Compound  Space group  System  Functional  Remark  Result  expt.
V2MoSe6  P-6m2  +2% uniaxial strain along [11-20], other dimensions held  rev-vdW-DF2  -  largest spin moment on one atom 0.849 μB; energy relative to the unstrained cell 3.625 meV/atom; uniaxial stress, positive in tension 2.795 GPa  -
MgNbFeAl  F-43m  on the lattice of MgNbRuAl  LDA  -  largest spin moment on one atom 0.000 μB  -
Tl2MnSnTe4  I-42m  +2% biaxial strain in the (001) plane  PBEsol+U  -  largest spin moment on one atom 4.565 μB  -
Fe3As2O8  P-1  +2% biaxial strain in the (001) plane  SCAN+rVV10  -  largest spin moment on one atom 3.665 μB  -
CdVF6  Fm-3m  spins ferromagnetic  B1WC  -  largest spin moment on one atom 0.971 μB  -
wolframite NiWO4  -  at 4 GPa  HSE06  -  largest spin moment on one atom 1.719 μB  NiWO4 (P2/c) at ambient pressure: ordered moment = 2.25 μB (single crystal, for Ni, single-crystal neutron diffraction)
Hf2TiVO8  Pmm2  at 4.5 GPa  HSE06  -  largest spin moment on one atom 0.980 μB  -
CoO  P6_3mc  -  PBEsol  not the ground state  largest spin moment on one atom 1.033 μB  CoO (NaCl type, Fm-3m): ordered moment = 3.8 μB (for Co, extrapolated to 0 K)
CsErS2  R-3m  -  HSE06  -  largest spin moment on one atom 2.964 μB  -
Ba4CuO5  I4/m  on the lattice of Ca4CuO5  r2SCAN  -  largest spin moment on one atom 0.619 μB  -
L10 PtMn  -  -  HSE06  -  largest spin moment on one atom 4.259 μB  ordered moment = 4.3 μB (tetragonal, for Mn, 290 K)
Fe2InGa3Se8  C2  spins alternating (001) planes  r2SCAN  -  largest spin moment on one atom 3.242 μB  -
NaMnPO5  P-1  +3% shear strain between [001] and [010]  PBEsol  -  largest spin moment on one atom 2.370 μB; energy relative to the unstrained cell 1.000 meV/atom; shear stress 1.051 GPa  -
PtSn2V2S10  P-3m1  -  sX-LDA  -  largest spin moment on one atom 1.664 μB  -
Cu2FeGeSe4  Pmn2_1  -  mBEEF  not the ground state  largest spin moment on one atom 3.303 μB  -
MgVF5  C2/c  on the lattice of MgInF5  r2SCAN  -  largest spin moment on one atom 1.869 μB  -
KNp2Te6  Immm  +3% biaxial strain in the (001) plane, other dimensions held  PBEsol  doubtful: the k-mesh, or the interpolation on it, may be too coarse  largest spin moment on one atom 3.461 μB  -
MnI3  P63/mcm  spins up-up-down-down  HSE06  -  largest spin moment on one atom 4.186 μB  -
SrMg2NiF8  P2/m  spins 120° spiral  r2SCAN  -  largest spin moment on one atom 1.731 μB; energy relative to the parallel start -0.359 meV per Ni atom  -
MgV2P2O10  C2/m  -1% uniaxial strain along [010]  r2SCAN  -  largest spin moment on one atom 1.039 μB; energy relative to the unstrained cell 1.209 meV/atom; uniaxial stress, positive in tension -2.986 GPa  -
K2MnGeF6  R-3  spins up-up-down  r2SCAN50  -  largest spin moment on one atom 4.688 μB  -
C32H22CuN8O4S4  P1  -  PBEsol+D3(BJ)  -  largest spin moment on one atom 0.325 μB  -
MoAgCl6  R-3  +1% uniaxial strain along [1-100]  HSE06  -  largest spin moment on one atom 0.785 μB  -
GdBi2O4Cl  P4/mmm  -  TASK  -  largest spin moment on one atom 6.744 μB  -